Simulation summary

[r²SCAN] (110)-oriented GaIrLi2 surface in F-43m, cubic, 8.4 Å film: mean density of states in a window of roughly ±0.2 eV centred on EF = 0.415 states/eV per atom
[r²SCAN] millerite (NiS) in R3m, rhombohedral, (11-20) surface plane, 18.8 Å film (remark: doubtful: it includes the strain energy of another functional's geometry): surface formation energy = 0.67 J/m²
[PBEsol] Ta, (111) film, about 10 Å thick, with Ti for the outermost Ta: mean density of states in a window of roughly ±0.2 eV centred on EF = 1.433 states/eV per atom
[HSE06] BiFeO2S in P4mm, tetragonal, neutral antisite Bi on the Fe sublattice (Bi_Fe), 30-atom cell: calculated widest gap in the density of states around EF = 1.423 eV, calculated energy of the lowest unoccupied state relative to the highest occupied state = 1.423 eV, M_tot per cell = 5 μB, max. atomic spin moment ms = 3.825 μB
[PBE+D3(BJ)] Mo2ReS8W in Pm, monoclinic (remark: doubtful): mean density of states in a window of roughly ±0.4 eV centred on EF = 0.323 states/eV per atom
[PBE] In2NP in R3m, rhombohedral, neutral vacant N site (Va_N), 28-atom cell, from the pure elements: defect formation energy = 0.24 eV
[WC] (010)-oriented ordered Cs0.2K0.8 surface in C2/m, monoclinic, 7.4 Å film: DOS at EF = 0.614 states/eV per atom
[r²SCAN] rock-salt AgCl in Fm-3m, (001) surface, 5.4 Å film (remark: doubtful: it includes the strain energy of another functional's geometry): surface formation energy = 0.17 J/m²
[PBEsol] stannite-type Cu2GeSe4Zn, Pb dopant on a Cu site (Pb_Cu), 12.5% Pb: calculated energy of the lowest unoccupied state relative to the highest occupied state = 0.000 eV
[PBEsol] (110)-oriented CdCoIrSi surface in P4mm, tetragonal, 4.0 Å film: magnetic moment per atom = 0.36 μB/atom
[PBEsol] NiO in Fm-3m (remark: doubtful): mean atomic volume = 8.6 Å^3/atom [observed: volume 9.08 Å³/atom (diffraction)]
[HSE06@PBE] monoclinic InGaO3 in C2/m, (100) surface, 12.7 Å film: electron affinity (EA) = 4.54 eV
[PBEsol] CoCu2, (001)-cut slab, about 11 Å thick, with Ni for the outermost Cu: average nearest-neighbour interatomic distance = 2.402 Å, separation of the outermost nuclei along the surface normal = 8.822 Å, nearest-neighbor distance between a substituted site and the rest of the film = 2.379 Å
[r²SCAN] 2H-SSeW, two-dimensional structure, 3 layers: electron effective mass m* = 0.33 m_e
[PET-OMAD-S (machine-learned potential)] BiGeSb3Te7 in P3m1, trigonal, neutral vacant Te site (Va_Te) (site 5 of 7), 36-atom cell, from the pure elements (remark: doubtful: it includes the strain energy of another functional's geometry): defect formation energy = 1.83 eV
[LDA] Ge2NiPd, (100)-cut slab, about 9 Å thick (on the ordered crystal's own axes): calculated band gap = 0.00 eV
[BLYP] OS3Zn4 in P-43m, cubic: mean atomic volume = 19.1 Å^3/atom
[PET-OMat-S (machine-learned potential)] AlGa4InN6 in P3m1, trigonal, neutral antisite Al on the Ga sublattice (Al_Ga) (site 1 of 4), 36-atom cell, from the pure elements: defect formation energy = -1.83 eV
[PBEsol] CaIn2O4 in I4_1/amd, tetragonal, Sc dopant on a Ca site (Sc_Ca), 1 in 4: unit cell dimension a = 6.540 Å, unit cell dimension c = 9.286 Å, average of the 4 shortest interatomic distances from the doping site = 2.035 Å, relative variation of the volume per atom = -0.543 %
[optB88-vdW] (010)-oriented Ge2Sb2Te5 surface in Cm, monoclinic, 9.0 Å film (remark: doubtful: it includes the strain energy of another functional's geometry): surface formation energy = 0.35 J/m²
[PBE] BiBrCl5Cs2In in I4mm, tetragonal: ρ = 3.596 g/cm³, average nearest-neighbour interatomic distance = 2.985 Å, unit cell dimension a = 8.126 Å, unit cell dimension c = 11.84 Å, mean separation ⟨d⟩ between chlorine and its 2 closest neighbors = 2.878 Å, mean separation ⟨d⟩ between bromine and its 2 closest neighbors = 3.049 Å
[PBE+D3(BJ)] NiS5Ta2 in Cmcm, orthorhombic: unit cell dimension a = 3.365 Å, b lattice parameter = 11.98 Å, unit cell dimension c = 15.02 Å, ρ = 6.375 g/cm³, average nearest-neighbour interatomic distance = 2.340 Å, average interlayer spacing = 5.989 Å [observed: a = 3.415, b = 12.146, c = 15.097 Å (orthorhombic, earlier experimental structure determination, on the paper's own axes)]
[PBEsol] (11-20)-oriented Al3As3Ga2Sb2 surface in R3m, rhombohedral, 6.2 Å film: average nearest-neighbour interatomic distance = 2.514 Å, extent of the slab's atomic coordinates along the surface normal = 4.978 Å, smallest interatomic separation = 2.430 Å
[r²SCAN] ordered Zr0.5Ti0.5O2 in C2/m, monoclinic, vanadium dopant on a Ti site, 1 in 6 (remark: doubtful): max. atomic spin moment ms = 0.708 μB
[PBE] (001)-oriented Ni3Te2 surface in P2_1/m, monoclinic, 15.2 Å film: mean density of states in a window of roughly ±0.2 eV centred on EF = 0.841 states/eV per atom
[r²SCAN] CTa in P6_3mc, hexagonal, B dopant on a C site (B_C) (site 1 of 2), 1 in 16: unit cell dimension a = 3.421 Å, unit cell dimension c = 11.08 Å, average of the 4 shortest interatomic distances from the doping site = 2.128 Å, relative variation of the volume per atom = 0.615 %
[SevenNet-l3i5 (machine-learned potential)] Cl6Cs2Si in Fm-3m, cubic: enthalpy of formation = -1.57 eV atom⁻¹
[PBEsol] (110)-oriented CsCl-type MnV surface, 11.9 Å film (remark: doubtful): mean density of states in a window of roughly ±0.2 eV centred on EF = 0.792 states/eV per atom
[MACE-MPA-0+D3(BJ) (machine-learned potential)] Ga4Se3S in P3m1, neutral Ga vacancy (site 4 of 4), 32-atom cell, from the pure elements: defect formation energy = 2.42 eV
[r²SCAN+rVV10] Ge3Si2Sn in Cm, monoclinic: calculated widest gap in the density of states around EF = 0.463 eV, calculated energy of the lowest unoccupied state relative to the highest occupied state = 0.463 eV
[HSE06@PBE] (11-20)-oriented CdS2SeZn2 surface in P3m1, trigonal, 7.9 Å film: calculated band gap = 2.83 eV
[PET-MAD-S 1.6 (machine-learned potential)] BaGa2InNaP4 in P-42m, tetragonal: enthalpy of formation = -0.28 eV atom⁻¹